Simulation summary

According to PBE, RbLaHfZrO6 (#8) (applied [010]–[001] shear of +4.5%) has a mean distance to the nearest neighbour of 2.194 Å, a shortest distance from Hf to its first shell of neighbours of 2.051 Å and a longest distance from Hf to its first shell of neighbours of 2.141 Å. At the LDA level, gamma-iron (remark: not the ground state; doubtful) shows a volume of 9.7 Å³/atom. As measured, Fe (Fm-3m) has a volume of 11.58 Å³/atom (diffraction). According to LDA, PbSiCSn (#160) has a density of states within about 0.2 eV of the Fermi level of 0.303 states/eV per atom. At the PBEsol level, AuScSSe (#160) shows a calculated band gap of 0.80 eV. At the r2SCAN level, Ge2Sn3SiN8 (#6) shows a calculated band gap of 1.46 eV. According to MACE-MPA-0 (machine-learned potential), Cd3STe2 (#119) has a shear modulus (Hill average) of 13.20 GPa, a Young's modulus (Hill average) of 35.55 GPa, an elastic constant C11 of 61.44 GPa, an elastic constant C12 of 20.38 GPa, an elastic constant C13 of 33.50 GPa and an elastic constant C33 of 49.95 GPa. According to LDA, CoNiSi2 (#123) (ε_biax = -1.2% in the (100) plane) has a volume of 10.4 Å³/atom. According to PBE, PbZnSSe (R3m) has a hole mass (harmonic mean over directions) of 1.216 m_e, a shear modulus (Hill average) of 14.76 GPa, a Young's modulus (Hill average) of 39.44 GPa, an elastic constant C11 of 65.69 GPa and an elastic constant C12 of 31.07 GPa. At the PBE level, SiGe (#11) (ε_biax = -2% in the (001) plane) shows an energy relative to the unstrained cell of 9.960 meV/atom and a mean in-plane stress, positive in tension of -3.668 GPa. At the PBE level, TiVO4 (#31) (remark: doubtful) shows a shortest distance from V to another atom of 1.778 Å. According to PBE, TaW2N3 (P-62c) (+2.4% biaxial strain in the (0001) plane) has a lattice constant a of 5.143 Å, a lattice constant c of 5.697 Å, a density of 15.03 g/cm³, a mean distance to the nearest neighbour of 2.228 Å, a shortest distance from Ta to its first shell of neighbours of 2.229 Å and a longest distance from Ta to its first shell of neighbours of 2.229 Å. According to WC, rhombohedral bismuth ferrite has a net magnetic moment of 0.00 μB/atom. As measured, BiFeO3 (perovskite) has a saturation moment per atom of 0.01 μB (in a saturating field, 5 K, weak ferromagnetism of canted antiferromagnet, epitaxial film, SQUID magnetometry). At the r2SCAN level, Hg3Te2S (#139) (under 3 GPa) shows a volume of 25.0 Å³/atom. According to PET-OMat-S (machine-learned potential), magnesium germanium arsenide (#33) has a lowest optical phonon at the zone centre (negative if imaginary) of 51.57 cm⁻¹. According to PBE+U, Li2NiTi3O8 (#146) has a net magnetic moment of 0.00 μB/atom. At the PBEsol level, Hf2GeSiTe2 (#115) shows a volume of 21.0 Å³/atom. At the rev-vdW-DF2 level, CdCl2-type cobalt chloride shows a net magnetic moment of 1.00 μB/atom. According to PET-MAD-S 1.6 (machine-learned potential), Cd5Zn3S7Se (#160) has a shear modulus (Hill average) of 19.85 GPa, a Young's modulus (Hill average) of 53.81 GPa, an elastic constant C11 of 91.05 GPa, an elastic constant C12 of 46.61 GPa, an elastic constant C13 of 43.11 GPa and an elastic constant C33 of 113.7 GPa. According to r2SCAN+D3(BJ), Ca2SbTaO6 (#87) has a hole mass (harmonic mean over directions) of 0.369 m_e. At the LDA level, a 2D slab of InSbSTe2 (remark: doubtful) shows an electron affinity of 5.46 eV. At the PET-OMAD-S (machine-learned potential) level, Ti3Ir3GeSi2 (#174) (ε_biax = -1% in the (0001) plane) shows a volume of 14.3 Å³/atom. At the PBE level, ScAlN2 (#123) (+3% biaxial strain in (100), no Poisson relaxation) shows a hole mass (harmonic mean over directions) of 0.281 m_e, an energy relative to the unstrained cell of 28.57 meV/atom and a mean in-plane stress, positive in tension of 14.29 GPa. According to PBEsol, Na3V6N11 (#100) has a volume of 13.8 Å³/atom. At the PBEsol level, Mg3ZnSn2O8 (#166) (remark: doubtful) shows a hole mass (harmonic mean over directions) of 1.884 m_e. At the PBE level, BST50 (#99) (ε_biax = -0.8% in the (001) plane) shows an energy relative to the unstrained cell of 1.338 meV/atom and a mean in-plane stress, positive in tension of -2.026 GPa. At the PBEsol level, SnPbGe2 (#115) shows a density of states within about 0.2 eV of the Fermi level of 0.113 states/eV per atom, a shear modulus (Hill average) of 23.89 GPa, a Young's modulus (Hill average) of 61.21 GPa, an elastic constant C11 of 82.53 GPa, an elastic constant C12 of 21.87 GPa and an elastic constant C13 of 35.60 GPa. According to HSE06@PBE, Li2ZnCdP2 (#115) (+2% axial strain in the [100] direction) has a calculated band gap of 1.64 eV. At the MS2 level, TiTa2Nb2Ru5 (#123) (under 2.5 GPa) shows a density of states within about 0.2 eV of the Fermi level of 0.863 states/eV per atom. According to SevenNet-0 (machine-learned potential), Hf3TiO8 (#71) has a volume of 12.2 Å³/atom. At the PBE level, SnGe7 (#8) shows a volume of 25.4 Å³/atom. At the PBEsol level, Li5BiO (F-43m) (at 4 GPa) shows a hole mass (harmonic mean over directions) of 0.170 m_e. At the LAK level, Pb4SnSe5 (#139) (+2% biaxial strain in (001), no Poisson relaxation) shows an energy relative to the unstrained cell of 8.770 meV/atom and a mean in-plane stress, positive in tension of 2.150 GPa.